Simulation summary

At the PET-OMat-S (machine-learned potential) level, Al8NbTa3 (P3m1, No. 156) shows a single-crystal elastic constant C44 of 69.94 GPa, a Hill-averaged Poisson ratio of 0.266, a longitudinal wave velocity of the polycrystalline aggregate of 5.691 km/s, a transverse elastic wave velocity in the polycrystal of 3.213 km/s and a θ_D from the mean sound velocity of 423.6 K.

According to vdW-DF-cx, HgCd2S2Se (P3m1) has a single-crystal elastic constant C44 of 10.70 GPa, a Hill-averaged Poisson ratio of 0.391, a longitudinal wave velocity of the polycrystalline aggregate of 3.508 km/s, a transverse elastic wave velocity in the polycrystal of 1.487 km/s and a θ_D from the mean sound velocity of 167.0 K.

According to DFT-PBE, Cd3In (Pm-3m, No. 221) (in the NbCd3 lattice) has a single-crystal elastic constant C44 of 10.20 GPa, a Hill-averaged Poisson ratio of 0.420, a longitudinal wave velocity of the polycrystalline aggregate of 3.627 km/s, a transverse elastic wave velocity in the polycrystal of 1.347 km/s and a θ_D from the mean sound velocity of 167.6 K.

According to DFT-PBEsol, SnSiGe2 (P-4m2, No. 115) has a single-crystal elastic constant C44 of 49.19 GPa.

According to SevenNet-l3i5+D3(BJ) (machine-learned potential), 3R-WS2 has a single-crystal elastic constant C44 of 15.30 GPa and a Hill-averaged Poisson ratio of 0.281.

According to DFT-PBEsol, LiZn (Pm-3m, No. 221) has a single-crystal elastic constant C44 of 51.48 GPa and a Hill-averaged Poisson ratio of 0.290.

According to DFT-PBEsol, Mg3Lu (Pm-3m, No. 221) has a single-crystal elastic constant C44 of 41.82 GPa and a Hill-averaged Poisson ratio of 0.336.

According to PET-MAD-S 1.6 (machine-learned potential), Ga4PAsSb2 (P3m1, No. 156) (in the In4PAsSb2 lattice) has a single-crystal elastic constant C44 of 24.70 GPa, a Hill-averaged Poisson ratio of 0.084, a longitudinal wave velocity of the polycrystalline aggregate of 3.719 km/s, a transverse elastic wave velocity in the polycrystal of 2.507 km/s and a θ_D from the mean sound velocity of 259.8 K.

At the SevenNet-l3i5 (machine-learned potential) level, Fe2ZnSr3O6 (P4/mmm, No. 123) shows a single-crystal elastic constant C44 of 33.12 GPa.

At the PET-OMAD-S (machine-learned potential) level, Al3Ga3PSb5 (P3m1, No. 156) shows a single-crystal elastic constant C44 of 24.35 GPa, a Hill-averaged Poisson ratio of 0.279, an empirical Vickers hardness estimate of 4.105 GPa, a longitudinal wave velocity of the polycrystalline aggregate of 4.341 km/s, a transverse elastic wave velocity in the polycrystal of 2.405 km/s and a θ_D from the mean sound velocity of 264.6 K.

At the SevenNet-l3i5+D3(BJ) (machine-learned potential) level, 1T-ZrSe2 (P-3m1, No. 164) (in the SnSe2 lattice) shows a single-crystal elastic constant C44 of 9.23 GPa and a Hill-averaged Poisson ratio of 0.227.

At the DFT (LDA) level, Pd (Fm-3m) shows a single-crystal elastic constant C44 of 85.88 GPa, a Hill-averaged Poisson ratio of 0.388, a longitudinal wave velocity of the polycrystalline aggregate of 4.973 km/s, a transverse elastic wave velocity in the polycrystal of 2.130 km/s and a θ_D from the mean sound velocity of 296.9 K. As measured, it has a C44 of 71.73 GPa (fcc, single crystal, 300 K, adiabatic), a Poisson's ratio of 0.39 (fcc, 298 K, annealed), a longitudinal speed of sound of 4.599 km/s (298 K, quasi-isotropic), a transverse speed of sound of 1.958 km/s (298 K, quasi-isotropic) and a Debye temperature of 274 K (low-temperature value).

According to DFT (LDA), SnAs (Fm-3m, No. 225) (in the SnSb lattice) has a single-crystal elastic constant C44 of 23.67 GPa, a Hill-averaged Poisson ratio of 0.151, a longitudinal wave velocity of the polycrystalline aggregate of 3.274 km/s, a transverse elastic wave velocity in the polycrystal of 2.099 km/s and a θ_D from the mean sound velocity of 226.0 K.

At the SevenNet-l3i5 (machine-learned potential) level, tetragonal La2CoO4 (I4/mmm) shows a single-crystal elastic constant C44 of 29.92 GPa.

According to r2SCAN+SOC, wurtzite InSb (P6_3mc, No. 186) (input geometry: Cmc2_1, No. 36) (remark: doubtful) has a single-crystal elastic constant C44 of 16.99 GPa, a Hill-averaged Poisson ratio of 0.290, an empirical Vickers hardness estimate of 3.195 GPa, a longitudinal wave velocity of the polycrystalline aggregate of 3.581 km/s, a transverse elastic wave velocity in the polycrystal of 1.948 km/s and a θ_D from the mean sound velocity of 197.4 K. Experiment gives InSb (F-43m) a Poisson's ratio of 0.298 (isotropic average of measured elastic constants), a microindentation hardness of 225 kgf/mm², a longitudinal speed of sound of 3.7 km/s, a transverse speed of sound of 1.91 km/s (293 K) and a Debye temperature of 200 K (calorimetric, limit at 0 K).

At the PET-MAD-S 1.6 (machine-learned potential) level, ScTaP2 (P63/mmc) shows a single-crystal elastic constant C44 of 101.5 GPa.

At the PET-OMat-S (machine-learned potential) level, NbTaP2 (P-6m2, No. 187) shows a single-crystal elastic constant C44 of 67.48 GPa.

At the PET-OMat-S+D3(BJ) (machine-learned potential) level, Hf5S8Se2 (P-3m1, No. 164) shows a single-crystal elastic constant C44 of 14.25 GPa and a Hill-averaged Poisson ratio of 0.220.

According to GFN1-xTB (tight binding), 2H-SiGe has a single-crystal elastic constant C44 of 29.94 GPa.

At the DFT-PBE level, In2SbAs (P-4m2, No. 115) shows a single-crystal elastic constant C44 of 27.86 GPa, a Hill-averaged Poisson ratio of 0.280, an empirical Vickers hardness estimate of 3.265 GPa, a longitudinal wave velocity of the polycrystalline aggregate of 3.632 km/s, a transverse elastic wave velocity in the polycrystal of 2.008 km/s and a θ_D from the mean sound velocity of 207.7 K.

According to PET-OMat-S (machine-learned potential), δ′-NbN (P6_3/mmc, No. 194) (relaxed from P63/mmc) has a single-crystal elastic constant C44 of 178.0 GPa, a Hill-averaged Poisson ratio of 0.270, a longitudinal wave velocity of the polycrystalline aggregate of 8.300 km/s, a transverse elastic wave velocity in the polycrystal of 4.660 km/s and a θ_D from the mean sound velocity of 695.7 K. As measured, NbN (hexagonal epsilon-NbN, P63/mmc) has a Poisson's ratio of 0.272 (ceramic, 300 K, ultrasonic interferometry), a longitudinal speed of sound of 8.77 km/s (ceramic, 300 K, ultrasonic interferometry) and a transverse speed of sound of 4.91 km/s (ceramic, 300 K, ultrasonic interferometry). As measured, NbN (phase not stated) has a Debye temperature of 309 K.

According to SevenNet-0 (machine-learned potential), HfSnS4 (R-3m) has a single-crystal elastic constant C44 of 27.33 GPa, a Hill-averaged Poisson ratio of 0.397, a longitudinal wave velocity of the polycrystalline aggregate of 4.512 km/s, a transverse elastic wave velocity in the polycrystal of 1.862 km/s and a θ_D from the mean sound velocity of 226.9 K.

At the optB88-vdW level, cubic ReO3 (Pm-3m) shows a single-crystal elastic constant C44 of 69.42 GPa, a Hill-averaged Poisson ratio of 0.278, a longitudinal wave velocity of the polycrystalline aggregate of 7.560 km/s, a transverse elastic wave velocity in the polycrystal of 4.194 km/s and a θ_D from the mean sound velocity of 587.1 K. Measurements on ReO3 (Pm-3m) find a C44 of 68 GPa (ReO3 type, single crystal, 303 K, free vibration resonance), a Poisson's ratio of 0.235 (cubic, 293 K, Hill average from single-crystal elastic constants, resonance) and a Debye temperature of 576.1 K (cubic, single crystal, 293 K, from elastic constants, from Hill average of single-crystal elastic constants, resonance).

At the MACE-MPA-0 (machine-learned potential) level, PtRuMn6N2 (P4/mmm, No. 123) shows a single-crystal elastic constant C44 of 114.5 GPa.